DFT results

Formula; Symmetry; System; experiment; Functional; Result
HfTi₂Cr₂N₅ (hafnium titanium chromium nitride); R3m; -; -; SevenNet-0 (machine-learned potential); volume 9.9 Å³/atom
Y4SbTe3; Cmmm; -; -; PBEsol; volume 28.3 Å³/atom
V6MnCo; Cmmm; +1.5% biaxial strain in the (010) plane, other dimensions held; -; PBEsol; "density of states within about 0.4 eV of the Fermi level 0.926 states/eV per atom; energy relative to the unstrained cell 8.971 meV/atom; mean in-plane stress, positive in tension 7.584 GPa"
Lu₂Mo₂C₃ (lutetium molybdenum carbide); C2/m; -; -; PET-OMat-S (machine-learned potential); volume 14.2 Å³/atom
TaAgCu₄ intermetallic; F4̄3m; -; -; r2SCAN; formation energy 0.11 eV/atom
ordered Sr₂.₅Ca₀.₅Li₂; P4/mmm; -; -; r2SCAN; "density 2.049 g/cm³; mean distance to the nearest neighbour 3.717 Å; lattice constant a 4.287 Å; lattice constant c 22.31 Å; mean distance from the Li site to its 8 nearest neighbours 3.692 Å"
RuSn₂ intermetallic; I4/mcm; [100] axis strained uniaxially by -1.6%; unstrained RuSn2 (I4/mcm): a = 6.389, c = 5.693 Å (diffraction); r2SCAN; "lattice constant c 5.800 Å; density 9.613 g/cm³; mean distance to the nearest neighbour 2.777 Å; shortest distance from Ru to its first shell of neighbours 2.777 Å; longest distance from Ru to its first shell of neighbours 2.900 Å; mean transverse strain 0.471 %"
Fe₂Co₅Ni intermetallic; I4/mmm; [001] axis strained uniaxially by -3%; -; PBEsol; mean transverse strain 1.271 %